Simulation summary

Q: What does r²SCAN give for substitutional N at the O site in low-density amorphous InGaZnO₄ (ρ = 5.24 g/cm³) (O site, first coordination shell in the undefected structure: 2 Ga (1.80, 1.87 Å) + 1 Zn (1.95 Å)) (remark: a learned potential made the glass; not checked against measurements, and a related check on crystals missed; one site in one model)?
A: The transition level above valence band (+1/-1) is 0.43 eV.

Q: What does DD-PBE0 on HSE06 geometries give for substitutional fluorine on the nitrogen site (F_N) in gallium mononitride (+1 charge state, S = 1/2, symmetry close to Cs) (remark: this charge is never the stable one)?
A: The net spin on all the F atoms is 0.13 electrons, the net spin on all the Ga atoms is 0.51 electrons and the net spin on all the N atoms is 0.36 electrons.

Q: What does HSE06 give for substitutional sulfur on the oxygen site (S_O) in monoclinic zirconium(IV) oxide (3-coordinate O site, mean O–Zr bond length 2.09 Å, spin-only moments 1 μB (charge +1) and 0 μB (charge 0)) (remark: it has rearranged away from the named sites; one charge is never the lowest (negative U); the host also self-traps holes; such values missed their lab check)?
A: The emission width at 0 K (hole capture at charge 0) is 0.45 eV.

Experiment gives TaF5 (C2/m) a formation enthalpy of -1903 kJ/mol, or -3.288 eV per atom (at 298 K).
Q: What does r2SCAN+rVV10//rev-vdW-DF2 give for monoclinic tantalum(V) fluoride (C2/m, #12) (remark: not checked against measurements; has imaginary modes)?
A: The formation energy is -3.5 eV/atom.

Q: What does PBEsol ΔSCF on r2SCAN+rVV10 geometries give for an N atom (in C4H11NSi; bonded to 2 C and Si, and to Si of the surface) of reacted SiMe3(NMe2) (split into C4H11NSi (on N and Si), H (on N) and CH3 (on Si)) on β-Si₃N₄ (0001) surface without adsorbates (0.67 nm⁻² coverage) (remark: not checked against measurements; the surface is metastable, as it has a lower form; other products may be lower)?
A: The core-level N 1s binding-energy shift (relative to N bonded to 2 C and Si in gaseous SiMe3(NMe2)) is 2.72 eV.

Q: What does PBEsol give for substitutional nickel on the titanium site (Ni_Ti) in titanium(III) nitride (remark: not checked against measurements)?
A: The relaxation volume is 0.8 Å³, the slope of the formation energy with tensile biaxial strain in the (001) plane is -23 meV/% and the slope of the formation energy with tensile strain under uniaxial stress along [100] is -10 meV/%.

Q: What does HSE06 (partly with r2SCAN force constants) + T-matrix and Boltzmann transport give for substitutional sodium on the silicon site (Na_Si) in 4H-carborundum (P6₃mc, #186) (4H, Si(k) site, q = -3, defect concentration 1×10²⁰ cm⁻³, T = 300 K, RTA, free-carrier scattering neglected) (remark: the same calculation in r2SCAN missed its lab check on dopants that give free carriers; the defect's scattering is probably a little low; from a small supercell, whose images affect the defect strongly)?
A: The phonon frequency (below which 50% of the heat is carried) is 3.0 THz and the phonon mean free path (below which 50% of the heat is carried) is 1600 nm.

Q: What does rev-vdW-DF2 give for Al/Ni-terminated NiAl(110) with adsorbed C₂H₂?
A: The shortest bond from adsorbate C to surface Al is 2.02 Å, the shortest bond from adsorbate C to surface Ni is 2.10 Å, the C-H bond length within the adsorbate is 1.10 Å and the C-C bond length within the adsorbate is 1.40 Å.

Task: estimate the transition-state theory on r2SCAN+rVV10 result for the reaction Hf(NMe2)4 → C8H23HfN4* + H* (by C-H scission; Hf(NMe2)4 = tetrakis(dimethylamido)hafnium) at a full inhibitor layer of ethanol (bound by EtOH → C2H5O* + ½ H2; 6.7 per nm²), less one molecule per cell, on clean tungsten (110) surface (1.48 nm² surface unit cell, gas-phase pressure of 10 Pa) (remark: not checked against measurements; assumes that the H is carried off; the reference layer relaxed to a lower form; with estimated vibrations).
Answer: log10 of the net rate per site in s⁻¹, ignoring competing reactions (150 °C) -13.1, log10 of the net rate per site in s⁻¹, ignoring competing reactions (250 °C) -11.9 and log10 of the net rate per site in s⁻¹, ignoring competing reactions (350 °C) -11.1

Q: What does scalar-relativistic CCSD(T) give for a neutral Tc atom interacting with a neutral Ru atom in vacuum (lowest-energy state found, with respect to the isolated atoms) (remark: not checked against measurements; less sure, as one determinant describes the pair poorly)?
A: The interaction energy (1.8 Å apart) is -1.774 eV and the interaction energy (2 Å apart) is -2.542 eV.

Task: estimate the RPBE on rescaled rev-vdW-DF2 geometries result for the Si_Al defect 2.7 Å beneath the Al-terminated (110) surface of γ-TiAl (indices in the basis of the four-atom cell's lattice vectors) (remark: the same calculation in rev-vdW-DF2 missed its lab check on pure metals).
Answer: substitution energy (Si taken from solid Si, Al returned to solid Al) -0.24 eV and segregation energy (from the like site 5.5 Å deep, negative if this site is favored) 0.05 eV

Task: estimate the RPBE//r2SCAN+rVV10 result for the reaction Mo(NMe2)4 → C8H23MoN4* + H* (by C-H scission; Mo(NMe2)4 = tetrakis(dimethylamido)molybdenum) on clean ruthenium (0001) surface (cell footprint 1.01 nm²) (remark: r2SCAN+rVV10 missed its lab check on barriers; crowded by its periodic images).
Answer: activation barrier (from the adsorbed state) 0.38 eV and transition-state energy (relative to the separated reactants) 0.41 eV

Q: What does scalar-relativistic r2SCAN give for a neutral Cr atom interacting with a neutral Se atom in vacuum (lowest electronic state obtained, classical binary collision, repulsive part of the potential only, selenium on chromium at rest, incident energy in the lab frame) (remark: not checked against measurements)?
A: The nuclear stopping cross section (at 252 eV) is 460 eV Å², the nuclear stopping cross section (at 756 eV) is 851 eV Å², the nuclear stopping cross section (at 2519 eV) is 1450 eV Å² and the nuclear stopping cross section (at 7556 eV) is 2170 eV Å².

Q: What does r2SCAN+rVV10 give for a free-standing (010) slab of polar orthorhombic (Pca21) HfO₂ with 6 cation layers (top and bottom surfaces each with 4 adsorbed H₂O per 26 Å² cell, polar direction c) (remark: not checked against measurements)?
A: The surface stress along the cell's 5.04 Å edge (positive if tensile) is -2.96 N/m, the surface stress perpendicular to the cell's 5.04 Å edge (positive if tensile) is -1.91 N/m and the magnitude of the shear surface stress along the cell's 5.04 Å edge is 0.00 N/m.

Q: What does scalar-relativistic r2SCAN give for a neutral I atom interacting with a neutral Os atom in vacuum (unrestricted formalism, lowest electronic state obtained)?
A: The net number of unpaired spins (1 Å apart) is 1, the net number of unpaired spins (1.1 Å apart) is 1, the net number of unpaired spins (1.2 Å apart) is 3, the net number of unpaired spins (1.3 Å apart) is 3, the net number of unpaired spins (1.4 Å apart) is 1 and the net number of unpaired spins (1.5 Å apart) is 1.

Q: What does scalar-relativistic r2SCAN give for a neutral Co atom interacting with a neutral Rh atom in vacuum (lowest electronic state obtained, classical binary collision, repulsive part of the potential only, rhodium on cobalt at rest, incident energy in the lab frame) (remark: not checked against measurements)?
A: The nuclear stopping cross section (at 275 eV) is 474 eV Å², the nuclear stopping cross section (at 824 eV) is 918 eV Å², the nuclear stopping cross section (at 2746 eV) is 1750 eV Å² and the nuclear stopping cross section (at 8238 eV) is 2860 eV Å².